sinoite (Si₂N₂O), +2.4% biaxial strain in the (010) plane, other dimensions held by mBJ -> hole mass (harmonic mean over directions) 2.304 m_e
cubic Sr₂PbZrO₆ (space group #225) by MS2 (remark: doubtful) -> hole mass (harmonic mean over directions) 1.301 m_e
tetragonal CdIn₂SiO₆ (space group #87) by DFT (LDA) (remark: doubtful: the gap is so narrow that the bands may be inverted) -> hole mass (harmonic mean over directions) 1.181 m_e
trigonal GaAl₂N₃ (space group #156), -3% biaxial strain in the (0001) plane by GLLB-SC -> hole mass (harmonic mean over directions) 0.779 m_e
rhombohedral TiSi₆C₇ (space group #160), +0.75% biaxial strain in the (0001) plane by GFN1-xTB (tight binding) -> hole mass (harmonic mean over directions) 1.414 m_e
3R-MoSSe, -1% uniaxial strain along [11-20] by DFT (r2SCAN) -> hole mass (harmonic mean over directions) 0.751 m_e
rhombohedral Cs₂LiInCl₆ (space group #166), -1.6% biaxial strain in the (0001) plane by DFT-PBEsol -> hole mass (harmonic mean over directions) 1.482 m_e, energy relative to the unstrained cell 2.135 meV/atom, mean in-plane stress, positive in tension -0.729 GPa
MgCr2O4 (space group I41/amd), +2% biaxial strain in the (001) plane by mBJ -> hole mass (harmonic mean over directions) 2.529 m_e, largest spin moment on one atom 2.740 μB; vs measured: unstrained MgCr2O4 (I41/amd): ordered moment 1.63 μB (for Cr, neutron powder diffraction)